{"compound": "MgAl2O4", "space_group": "Cmcm", "system": "+1% uniaxial strain along [001]", "method": "evGW0@r2SCAN", "calculated smallest direct gap [eV]": 8.547}
{"compound": "beta-cristobalite SiO2", "space_group": "I-42d", "system": "+3% shear strain between [110] and [001]", "method": "evGW0@r2SCAN", "calculated smallest direct gap [eV]": 9.440, "expt.": "unstrained SiO2 (P42/mnm): optical gap = 8.75 eV (single crystal, 290 K, optical absorption threshold)"}
{"compound": "calcium indium oxide", "space_group": "Fd-3m", "system": "-3.6% (001) biaxial strain", "method": "HSE06", "calculated smallest direct gap [eV]": 3.564, "energy relative to the unstrained cell [meV/atom]": 15.24, "mean in-plane stress, positive in tension [GPa]": -4.924, "expt.": "unstrained CaIn2O4 (orthorhombic, Pnma): band gap = 3.88 eV (powder, diffuse reflectance)"}
{"compound": "thallium bismuth disulfide", "space_group": "R3m", "method": "evGW0@r2SCAN", "calculated smallest direct gap [eV]": 1.173, "expt.": "TlBiS2 (R-3m): band gap = 0.4 eV"}
{"compound": "ordered Cs0.5K0.5LiSnS2", "space_group": "Cm", "method": "LDA", "calculated smallest direct gap [eV]": 1.465}
{"compound": "Al3CuAs2Se2", "space_group": "P-4m2", "method": "r2SCAN", "calculated smallest direct gap [eV]": 1.395}
{"compound": "GaAl5P5As", "space_group": "Cm", "system": "-1% biaxial strain in the (001) plane", "method": "HISS", "calculated smallest direct gap [eV]": 2.757}
{"compound": "cuprite (red copper oxide)", "system": "under 2 GPa pressure", "method": "HISS", "calculated smallest direct gap [eV]": 2.845, "expt.": "Cu2O (Pn-3m) at ambient pressure: band gap = 2.0 eV (0 K)"}
{"compound": "ordered In0.75Al0.25As", "space_group": "I-42m", "method": "B3LYP", "calculated smallest direct gap [eV]": 1.206}
{"compound": "Rb2CdGeSe4", "space_group": "I-42m", "system": "on the lattice of K2CdGeSe4", "method": "PBEsol+D3", "calculated smallest direct gap [eV]": 1.926}
{"compound": "ordered Cs0.5K0.5InO", "space_group": "Cm", "system": "shear strain of +1.2% between the [001] and [010] directions", "method": "TASK", "calculated smallest direct gap [eV]": 2.635}
{"compound": "La4Se5S", "space_group": "P-1", "method": "SCAN+rVV10", "calculated smallest direct gap [eV]": 2.088}